NbSi4C3Ge2 [P3m1], at 6 GPa | GGA-PBEsol | ΔV/V0 -4.033 %
TiSnBa2O6 [Pmm2, no. 25] | DFT-LDA (remark: doubtful: it includes the strain energy of another functional's geometry) | formation energy -3.00 eV atom⁻¹
MoSeTe, sheet, -1.2% biaxial strain in its plane | GGA-PBEsol (remark: doubtful) | VBM depth below vacuum 5.51 eV
Pt2Pb3S4Se [Cm, no. 8] | GGA-PBE | average distance from the Pt site to its 6 nearest neighbors 2.473 Å
ordered TiSe0.5S0.5 [Pmm2, no. 25], (010) plane strained biaxially by +3.6% | GGA-PBEsol | calculated band gap 0.00 eV
RuCo5 [P-3m1], -1.2% biaxial strain in the (0001) plane | GGA-PBE | V/N 11.3 A^3/atom
ordered Hf0.5Zr0.5Cl4 [P2, no. 3], +2.25% [100]/[010] shear strain | HSE06@PBE | calculated minimum direct band gap 5.232 eV
AlCo2La2As [P4mm, no. 99] | GGA-PBE | a-axis lattice constant 4.214 Å | unit-cell parameter c 7.114 Å | theoretical density 6.540 g/cc | mean nearest-neighbor separation 2.630 Å | distance from arsenic to the closest atom in its first coordination shell 2.429 Å | maximum first-shell bond length around arsenic 2.429 Å
B1 YN, uniaxial strain ε = -0.8% along [110] | RPBE | V/N 15.0 A^3/atom [experiment: unstrained YN (Fm-3m): volume = 14.50 Å³/atom (diffraction)]
ordered AlP0.5As0.5 [P3m1, no. 156] | GGA-PBE | ε(0) 11.0
Sn2Co [I4/mcm, no. 140], (001) plane strained biaxially by +1.5% | DFT-LDA | density of states within about 0.2 eV of the Fermi energy 0.499 states/eV per atom
ordered MoS0.5Se1.5, free-standing 2D crystal, +2.25% in-plane biaxial strain | GFN1-xTB (tight binding) | calculated minimum direct band gap 1.111 eV
NiCu2Al3 [P4/mmm] | PET-OMat-S (machine-learned potential) | modulus of rigidity (Hill average) 41.34 GPa | Young's modulus (Voigt–Reuss–Hill average) 112.3 GPa | C11 148.1 GPa | C12 124.9 GPa | C13 123.1 GPa | C33 152.2 GPa
Mn5Se8 [C2/m, no. 12] | GGA-PBEsol | V/N 17.8 A^3/atom
CuGaAsCl [I212121], at 8 GPa | MS2 | calculated minimum direct band gap 0.754 eV
Ti3MoS7Se [P3m1] | WC | density of states within about 0.4 eV of the Fermi energy 0.336 states/eV per atom